| compound | space group | case | theory | cell volume per atom [Å3/atom] | experimental value |
|---|---|---|---|---|---|
| BaCdMnZn2As2O2 | I4mm | - | SevenNet-0 (machine-learned potential) | 18.7 | - |
| triclinic C₁₈H₁₆N₂O₄ | P1̄ | at 4.5 GPa | rVV10 | 7.9 | C18H16N2O4 (P-1) at ambient pressure: volume 9.92 Å³/atom (293 K, diffraction) |
| cubic TiRhAuSn | F4̄3m | - | PET-MAD-S 1.6 (machine-learned potential) | 16.9 | - |
| cubic TiCoPtAl | F4̄3m | -1.2% uniaxial strain along [001] | EAM (force field) | 14.9 | - |
| rhombohedral BaCaBiBr | R3̄m | - | DFT-PBEsol | 38.2 | - |
| HfTi2Se6 | C2/m | - | DFT-r2SCAN | 24.3 | - |
| Fe5Ni6Ge | Immm | - | PET-OMat-S (machine-learned potential) | 11.4 | - |
| orthorhombic WO₃ | Pbcn | at 8 GPa | MACE-MPA-0 (machine-learned potential) | 12.8 | WO3 (P21/c) at ambient pressure: volume 13.24 Å³/atom (diffraction) |
| orthorhombic Cs₂AuSb | Cmcm | - | DFT-PBEsol | 40.4 | - |
| tetragonal Ti₂Fe₃Al | P4/mmm | - | DFT-r2SCAN | 12.3 | - |
| monoclinic NaIn₂Br₃ | C2/c | C2 order with 56% unlike pairs | DFT-HSE06 | 34.2 | - |
| Mg2CdZnS4 | Cm | at 3 GPa | DFT-PBEsol | 21.2 | - |
| tetragonal YbNbO₄ | I4₁/amd | - | DFT-r2SCAN | 13.9 | - |
| alpha-PbO | P4/nmm | +2% uniaxial strain along [110] | DFT (LDA) | 18.9 | unstrained PbO (P4/nmm): volume 19.84 Å³/atom (diffraction) |
| rhombohedral V₂CAs₂ | R3̄m | -0.75% biaxial strain in the (0001) plane | rev-vdW-DF2 | 14.6 | - |
| orthorhombic MoAu₂ | Immm | - | DFT-r2SCAN | 16.6 | - |